{"compound": "tetragonal MgAg2Sb", "space_group": "#123", "method": "r²SCAN", "bulk modulus B_0 [GPa]": 74}
{"compound": "ReO2F3", "space_group": "P21/c", "method": "r²SCAN+rVV10", "bulk modulus B_0 [GPa]": 20}
{"compound": "rhombohedral CaAg2Au4Al", "space_group": "#166", "method": "r²SCAN", "bulk modulus B_0 [GPa]": 98}
{"compound": "tetragonal Ba2InBi4", "space_group": "#139", "method": "r²SCAN+rVV10", "bulk modulus B_0 [GPa]": 38}
{"compound": "orthorhombic RhPd4Pt3", "space_group": "#25", "method": "r²SCAN", "bulk modulus B_0 [GPa]": 217}
{"compound": "La6Co13In", "space_group": "I4/mcm", "method": "r²SCAN", "bulk modulus B_0 [GPa]": 74}
{"compound": "monoclinic NbV6Mo2", "space_group": "#12", "method": "r²SCAN", "bulk modulus B_0 [GPa]": 191}
{"compound": "monoclinic La3NiPt", "space_group": "#11", "method": "r²SCAN", "bulk modulus B_0 [GPa]": 42}
{"compound": "orthorhombic TiPt2Au", "space_group": "#59", "method": "r²SCAN", "bulk modulus B_0 [GPa]": 224}
{"compound": "hexagonal Ba3Co(CN)3", "space_group": "#176", "method": "r²SCAN", "bulk modulus B_0 [GPa]": 56}
{"compound": "trigonal TiMnAs2", "space_group": "#164", "method": "r²SCAN", "bulk modulus B_0 [GPa]": 90}
{"compound": "Co2B", "space_group": "I4/mcm", "method": "r²SCAN", "bulk modulus B_0 [GPa]": 280}
{"compound": "Mg2Rh3Ge2", "space_group": "R3m", "method": "r²SCAN", "bulk modulus B_0 [GPa]": 139}
{"compound": "rhombohedral MgRuIr2Ga4", "space_group": "#166", "method": "r²SCAN", "bulk modulus B_0 [GPa]": 178}
{"compound": "filled β-Mn-type Mo3Pd2N", "method": "r²SCAN", "bulk modulus B_0 [GPa]": 287, "experimental value": "bulk modulus = 333 GPa (cubic, 300 K, high-pressure powder XRD in diamond-anvil cell)"}
{"compound": "orthorhombic La5Co2Al2", "space_group": "#55", "method": "r²SCAN", "bulk modulus B_0 [GPa]": 49}